DFT results

Ba$_2$InRh$_3$O$_8$ (R3m, No. 160) by mBEEF -> calculated VBM–CBM gap 2.0 eV
LaZn$_3$Si (Fmm2, No. 42) by DFT (r2SCAN) -> calculated VBM–CBM gap 0.0 eV
HgPbSe (P3m1, No. 156) by hybrid DFT (HSE06) -> calculated VBM–CBM gap 0.0 eV
wurtzite BAs (P6$_3$mc, No. 186), -4.5% [0001] uniaxial strain by WC -> calculated VBM–CBM gap 0.7 eV; vs observed: unstrained BAs (cubic (zinc blende), F-43m): band gap = 1.82 eV (single crystal, 300 K, UV-visible absorption)
La$_2$Rh (R-3m, No. 166), (0001)-plane biaxial strain: -2.4% by hybrid DFT (HSE06) -> calculated VBM–CBM gap 0.0 eV
BiAlF6 (R-3), at 12 GPa by r²SCAN+D4 -> calculated VBM–CBM gap 5.9 eV
Mg$_6$AlGe (P4/mmm, No. 123) by HSE12 -> calculated VBM–CBM gap 0.0 eV
Ga$_2$Al$_3$As$_5$ (Cm, No. 8), -0.8% [100] uniaxial strain by HSE03 -> calculated VBM–CBM gap 1.9 eV
NiW3B4 (Cm) by PBEsol+DMFT -> calculated VBM–CBM gap 0.0 eV
Lu$_2$Hf$_2$O$_7$ (C2/m, No. 12), fixed La$_2$Hf$_2$O$_7$ cell by r²SCAN+D3(BJ)-ATM -> calculated VBM–CBM gap 4.3 eV
V$_2$WSi$_2$ (P4/mbm, No. 127) by hybrid DFT (HSE06) -> calculated VBM–CBM gap 0.0 eV
Cd2HgSeTe2 (Cm), +3.38% shear strain between [001] and [010] by DSH -> calculated VBM–CBM gap 1.0 eV
MoPt2-type VPt2 (Immm), -0.75% biaxial strain in the (010) plane by hybrid DFT (HSE06) -> calculated VBM–CBM gap 0.0 eV
KTlInBr$_3$ (Imm2, No. 44) by DSH -> calculated VBM–CBM gap 3.8 eV
BeZnB (F-43m, No. 216) by r²SCAN+SOC -> calculated VBM–CBM gap 0.0 eV
BaCaNi (P2$_1$/m, No. 11), +2% [100] uniaxial strain by hybrid DFT (HSE06) -> calculated VBM–CBM gap 0.0 eV
WRuAg$_2$ (Cmcm, No. 63), fixed WRuIr$_2$ cell by hybrid DFT (HSE06) -> calculated VBM–CBM gap 0.0 eV
Sc$_2$TiN$_3$ (Immm, No. 71), fixed Sc$_2$ZrN$_3$ cell by DFT (PBEsol) -> calculated VBM–CBM gap 0.0 eV
Sn$_7$Ge$_9$ (P3m1, No. 156) by DFT (PBEsol) -> calculated VBM–CBM gap 0.0 eV
CdRhF6 (R-3) by hybrid DFT (HSE06) -> calculated VBM–CBM gap 2.3 eV
GaAsO$_3$ (R3m, No. 160) by hybrid DFT (HSE06) -> calculated VBM–CBM gap 4.3 eV
rock-salt NbC (Fm-3m), +2.25% uniaxial strain along [111], other dimensions held by DFT (r2SCAN) -> calculated VBM–CBM gap 0.0 eV; vs observed: unstrained NbC (Fm-3m): band gap = 0 eV (a metal, no gap)
CsTiO$_6$Cl (P312, No. 149) by hybrid DFT (HSE06) -> calculated VBM–CBM gap 2.8 eV
CsSiS$_3$ (P-1, No. 2), fixed CsSiSe$_3$ cell by BLYP -> calculated VBM–CBM gap 2.5 eV
CdZn$_3$Se$_3$Te (Pmm2, No. 25), +1.2% [010] uniaxial strain by HISS+SOC -> calculated VBM–CBM gap 1.9 eV
H (Pa-3), at 2 GPa by rSCAN -> calculated VBM–CBM gap 9.0 eV; vs observed: H2 (solid, P63/mmc) at ambient pressure: band gap = 15.0 eV (solid molecular hydrogen)
Hf3S2Se3Te (Cm) by HSE06+D3(BJ) -> calculated VBM–CBM gap 0.6 eV
HfZrS$_3$Se (Pm, No. 6) by WC -> calculated VBM–CBM gap 0.7 eV
GaGeP (P3m1, No. 156) by DFT (r2SCAN) -> calculated VBM–CBM gap 1.1 eV
α-quartz SiO$_2$, +0.5% [0001] uniaxial strain by DFT-LDA -> calculated VBM–CBM gap 5.9 eV; vs observed: unstrained SiO2 (quartz, P3121): band gap = 9.0 eV (approximate)
Li2AlIrO4 (P2/m), +2% biaxial strain in the (100) plane by DSH -> calculated VBM–CBM gap 4.9 eV
KAgZn3SO3 (Cm) by GW (G₀W₀@PBE) -> calculated VBM–CBM gap 1.6 eV